| formula | symmetry | system | functional | remark | result | experimental value |
|---|---|---|---|---|---|---|
| α-cristobalite GeO2 | P41212 | - | LAK | - | calculated energy gap 3.94 eV | GeO2 (amorphous): optical gap 5.63 eV |
| MoSeTe | P63mc | sheet, 2 layers | PBE0@PBE | doubtful | CBM depth below vacuum 2.85 eV | - |
| Ga3AlAs2P2 | Cm | (010) surface, 7.9 Å film | HSE06@PBE | - | calculated min. direct gap 2.269 eV | - |
| GaAl₃As₄ | P1 | Si substituting for Ga, 1 in 4 | PBE+D3(BJ) | doubtful: it includes the strain energy of another functional's geometry | substitution energy E_sub 1.53 eV | - |
| MgZn₄O₅ | I4̄ | - | MACE-MPA-0 (machine-learned potential) | - | softest optical mode frequency at q = 0 (negative if unstable) 126.8 cm⁻¹ | - |
| rock salt magnesium selenide | Fm3̄m | (001) surface, 13.6 Å film | r²SCAN | - | CBM depth below vacuum 3.09 eV | - |
| HfCoNiSi₂ | I4̄m2 | (100) surface, 7.4 Å film | PBE | - | DOS near E_F (about ±0.2 eV) 0.755 states/eV per atom | - |
| TiSiC₂ | P3m1 | - | HSEsol | - | calculated maximum gap around the Fermi energy 1.656 eV; calculated energy gap between occupied and unoccupied states 1.656 eV | - |
| TaNb₂C₃ | Immm | (010) surface, 4.4 Å film | PBEsol | - | average nearest-neighbor distance ⟨d_NN⟩ 2.133 Å; film thickness (nucleus to nucleus) 2.260 Å; shortest nearest-neighbor distance 2.104 Å | - |
| Ga4Al4PNSb6 | I-42m | - | PBEsol | - | DOS near E_F (about ±0.4 eV) 0.125 states/eV per atom; enthalpy of mixing ΔH_mix from the P4̄m2 end members Ga₂Al₂PSb₃ and Ga₂Al₂NSb₃ -23.41 meV/atom | - |
| Sr2Cu3NiAs4 | C222 | - | PBE | - | average distance d_avg from Cu to the 4 nearest atoms 2.479 Å | - |
| tantalum pentoxide | Cmmm | Mo substituting for Ta, 1 in 8 | PW91 | doubtful: it includes the strain energy of another functional's geometry | substitution energy E_sub 3.70 eV | - |
| NaLiCO3 | C2/m | - | r²SCAN | - | highest zone-center phonon frequency of the computed cell 1473 cm⁻¹ | - |
| hexagonal diamond (carbon) | - | - | PBE+D3(BJ) | - | cell volume per atom 5.6 Å³ per atom | volume 5.66 Å³/atom (diffraction) |
| niobium phosphide | I4₁md | (110) surface, 4.7 Å film | PBE | doubtful: it includes the strain energy of another functional's geometry | surface energy per unit area 1.97 J/m2 | - |
| TaNbC | P3m1 | - | MACE-MPA-0 (machine-learned potential) | - | softest optical mode frequency at q = 0 (negative if unstable) 133.2 cm⁻¹ | - |